crystal; space group; system; functional; result; measured
Ti2VC3; I4/mmm; -; PET-OMAD-S (machine-learned potential); "Voigt–Reuss–Hill shear modulus 160.9 GPa; Young's modulus (Voigt–Reuss–Hill average) 398.0 GPa; elastic modulus C11 465.0 GPa; elastic modulus C12 185.9 GPa; elastic modulus C13 105.9 GPa; elastic modulus C33 543.7 GPa"; -
h-scandium nitride; P63/mmc; -; PBEsol; "Voigt–Reuss–Hill shear modulus 70.67 GPa; Young's modulus (Voigt–Reuss–Hill average) 186.4 GPa; max. Γ phonon freq. (computed cell) 624.6 1/cm; Hill-averaged Poisson ratio 0.319"; -
LiH; Fm-3m; at 10 GPa; LDA; "Voigt–Reuss–Hill shear modulus 68.57 GPa; Young's modulus (Voigt–Reuss–Hill average) 156.1 GPa; elastic modulus C11 177.8 GPa; elastic modulus C12 19.06 GPa; elastic modulus C44 62.19 GPa"; "LiH (B1, Fm-3m) at ambient pressure: C11 67.2 GPa (single crystal, 298 K); LiH (Fm-3m) at ambient pressure: shear modulus 36.5 GPa (polycrystal, 298 K, 7Li isotope, Voigt average of single-crystal constants, ultrasound), Young's modulus 76 GPa (polycrystal, 298 K, 7Li isotope, ultrasound), C12 15 GPa (single crystal, 298 K, natural Li isotopes, adiabatic); LiH (NaCl type, Fm-3m) at ambient pressure: C44 46.2 GPa (single crystal, 298 K, 7Li isotope, ultrasonic)"
WC-type molybdenum monocarbide; -; external pressure of 2.5 GPa; PET-OMAD-S (machine-learned potential); "Voigt–Reuss–Hill shear modulus 216.8 GPa; Young's modulus (Voigt–Reuss–Hill average) 534.7 GPa; elastic modulus C11 575.0 GPa; elastic modulus C12 175.6 GPa; elastic modulus C13 189.0 GPa; elastic modulus C33 780.0 GPa"; -
Au2Al3Ga; Pn-3m; -; PET-OMAD-S (machine-learned potential); "Voigt–Reuss–Hill shear modulus 28.67 GPa; Young's modulus (Voigt–Reuss–Hill average) 78.32 GPa; max. Γ phonon freq. (computed cell) 290.1 1/cm; ΔE_mix vs. Fm-3m AuGa2 and Fm-3m AuAl2 5.812 meV atom⁻¹; Hill-averaged Poisson ratio 0.366; aggregate compressional wave velocity V_P 4.042 km/s"; -
reidite (ZrSiO4); I41/a; -; PBEsol; "Voigt–Reuss–Hill shear modulus 110.0 GPa; Young's modulus (Voigt–Reuss–Hill average) 286.9 GPa; elastic modulus C11 436.9 GPa; elastic modulus C12 193.3 GPa; elastic modulus C13 153.8 GPa"; ZrSiO4 (zircon, I41/amd): shear modulus 109 GPa (single crystal, 298 K, isotropic average, nonmetamict), Young's modulus 230 GPa (298 K, approximate)
ZnCd3Se4; P-43m; -; PET-OMAD-S (machine-learned potential); "Voigt–Reuss–Hill shear modulus 18.16 GPa; Young's modulus (Voigt–Reuss–Hill average) 48.98 GPa; max. Γ phonon freq. (computed cell) 194.6 1/cm; ΔE_mix vs. F-43m ZnSe and F-43m CdSe 7.345 meV atom⁻¹; Hill-averaged Poisson ratio 0.349; aggregate compressional wave velocity V_P 3.734 km/s"; -
zinc-blende boron phosphide; F-43m; -; PBE; "Voigt–Reuss–Hill shear modulus 162.2 GPa; Young's modulus (Voigt–Reuss–Hill average) 364.7 GPa; elastic modulus C11 339.8 GPa; elastic modulus C12 72.80 GPa; elastic modulus C44 184.8 GPa"; shear modulus 136 GPa, Young's modulus 324 GPa, C11 315 GPa (cubic, single crystal, 298 K), C12 83 GPa (single crystal, picosecond interferometry at room temperature), C44 190 GPa (single crystal, picosecond interferometry at room temperature)
rock-salt LiCl; Fm-3m; -; PBE; "Voigt–Reuss–Hill shear modulus 20.40 GPa; Young's modulus (Voigt–Reuss–Hill average) 50.44 GPa; elastic modulus C11 51.99 GPa; elastic modulus C12 21.80 GPa; elastic modulus C44 24.95 GPa; Hill-averaged Poisson ratio 0.236"; shear modulus 19.3 GPa, Young's modulus 47.97 GPa (NaCl structure, polycrystal, 298 K, Voigt-Reuss-Hill average of single-crystal constants, from single-crystal elastic constants), C11 49.4 GPa (300 K), C12 22.7 GPa (NaCl structure, single crystal, 4.2 K, adiabatic), C44 24.95 GPa (single crystal, 300 K), Poisson's ratio 0.248 (rock salt, 295 K, Hill average of single-crystal constants, ultrasonic pulse)
α-cesium chloride; Pm-3m; -; PET-OMAD-S (machine-learned potential); "Voigt–Reuss–Hill shear modulus 10.53 GPa; Young's modulus (Voigt–Reuss–Hill average) 26.43 GPa; elastic modulus C11 36.80 GPa; elastic modulus C12 8.64 GPa; elastic modulus C44 8.65 GPa; Hill-averaged Poisson ratio 0.256"; shear modulus 10 GPa, Young's modulus 25 GPa (cubic, 293 K, polycrystal average from single-crystal data), C11 36.44 GPa (single crystal, 298 K), C12 9.2 GPa (CsCl structure, single crystal, 298 K, adiabatic, ultrasonic), C44 8.04 GPa (CsCl type, single crystal, 298 K), Poisson's ratio 0.27
BeZnSeTe; R3m; -; PET-OMAD-S (machine-learned potential); "Voigt–Reuss–Hill shear modulus 32.84 GPa; Young's modulus (Voigt–Reuss–Hill average) 83.23 GPa; elastic modulus C11 109.8 GPa; elastic modulus C12 36.64 GPa; elastic modulus C13 30.81 GPa; elastic modulus C33 120.0 GPa"; -
CdCl2 (cadmium chloride); Pnnm; -; PET-OMAD-S (machine-learned potential); "Voigt–Reuss–Hill shear modulus 14.10 GPa; Young's modulus (Voigt–Reuss–Hill average) 37.29 GPa; Hill-averaged Poisson ratio 0.323; aggregate compressional wave velocity V_P 3.600 km/s; isotropic aggregate V_S 1.842 km/s; Debye characteristic temperature from elastic data 211.7 K"; -